Simulation summary

Compound; Space group; Theory; Remark; Result; lab value
ordered Na₀.₅Li₀.₅MnO₃; C2/c; r2SCAN+U; the magnetic order is undecided; net magnetization 0.40 μB/atom; -
ZnNd₂BaS₅; I4/mcm; DFT (r2SCAN); -; cell volume per atom 23.6 Å^3/atom; volume 23.24 Å³/atom (diffraction)
Cd2AlPN4; P-42m; r2SCANh; -; net magnetization 0.00 μB/atom; -
PtTeI8; P2; optB86b-vdW; -; ΔEf -0.10 eV atom⁻¹; -
HfTa3Te6; Cm; optB86b-vdW; -; net magnetization 0.00 μB/atom; -
EuIr4In2Ge4; I-42m; DFT (r2SCAN); -; "calculated density 11.40 g/cm³; E_hull (compound itself excluded from the hull) -44 meV/atom; cohesion energy 5.20 eV atom⁻¹"; -
ZrTiO4; I-4m2; DFT (r2SCAN); -; computed bandgap energy 2.62 eV; ZrTiO4 (alloy, Pbcn): band gap 3.65 eV (diffuse reflectance at room temperature)
TaTiEuO₆; Cm; the free ion's multiplets; -; effective magnetic moment of the free f ion at 300 K 3.1 Bohr magnetons; -
NbMnAs; P-62m; DFT (r2SCAN); -; "calculated density 8.14 g/cm³; E_hull (compound itself excluded from the hull) 9 meV/atom; cohesion energy 4.70 eV atom⁻¹; Fermi-level density of states 0.47 per eV per atom"; -
VTaKCl₇; P4₂/mmc; r2SCAN+rVV10; -; computed minimum vertical gap between the valence and conduction bands 0.61 eV; -
Re₃As₇; Im3̄m; DFT (r2SCAN); -; computed bandgap energy 0.00 eV; -
NiCuSr₂O₄; P4/mmm; DFT (r2SCAN); -; ΔEf -1.95 eV atom⁻¹; -
MgBaI₄; I4₁/a; r2SCAN+rVV10; -; ΔEf -1.61 eV atom⁻¹; -
NbSn₂CrO₆; R3; r2SCAN+rVV10; -; "maximum on-site magnetic moment 2.36 Bohr magnetons; spontaneous magnetization 0.00 T; FM stabilisation energy against the most favourable competing order -3 meV per magnetic atom"; -
SrPdTl2; Cmcm; DFT (r2SCAN); -; "calculated density 9.69 g/cm³; E_hull (compound itself excluded from the hull) -32 meV/atom; cohesion energy 3.01 eV atom⁻¹; Fermi-level density of states 0.52 per eV per atom"; -
Mn₃Sb₂; P4₂/mcm; r2SCAN+rVV10; -; "maximum on-site magnetic moment 4.17 Bohr magnetons; spontaneous magnetization 0.00 T; FM stabilisation energy against the most favourable competing order -318.5 meV per magnetic atom"; -
Be₂Zr₃C₄; R3̄m; DFT (r2SCAN); -; net magnetization 0.00 μB/atom; -
CuTe₂Cl; P2₁2₁2; r2SCAN+rVV10; -; "calculated density 5.17 g/cm³; E_hull (compound itself excluded from the hull) 21 meV/atom; cohesion energy 2.96 eV atom⁻¹"; -
HgH2; Cmc21; rev-vdW-DF2; -; ΔEf 0.35 eV atom⁻¹; -
Sr₂C₄O₄N₄; P1; DFT (r2SCAN); -; net magnetization 0.00 μB/atom; -
YLiSbH; P6̄m2; DFT-PBE; -; cell volume per atom 17.0 Å^3/atom; -
Ca3Fe2O5Cl2; Fmm2; DFT (r2SCAN); -; cell volume per atom 14.4 Å^3/atom; -
PtBrCl; P1̄; r2SCAN+rVV10; -; cell volume per atom 24.0 Å^3/atom; -
Na₃TiCl₆ (sodium hexachlorotitanate(III)); P2₁/c; r2SCAN+U+rVV10; -; "calculated density 2.45 g/cm³; E_hull (compound itself excluded from the hull) 0 meV/atom"; -